Simulation summary

When LaBiAl2O6 (R32) is calculated with PBE, the hole effective mass (harmonic mean over directions) is 1.620 m0.
We ran HSE06@PBE on LiAsNF (No. 160) and found that its theoretical minimum direct energy gap is 3.534 eV.
When EuW4Si2 (Pnnm) is calculated with PBE+U, the magnetic moment is 1.01 μB per atom.
We ran PBEsol on face-centered cubic cobalt metal and found that its bulk modulus B<sub>0</sub> is 240 GPa. In experiments on it, the bulk modulus is 182 GPa (300 K).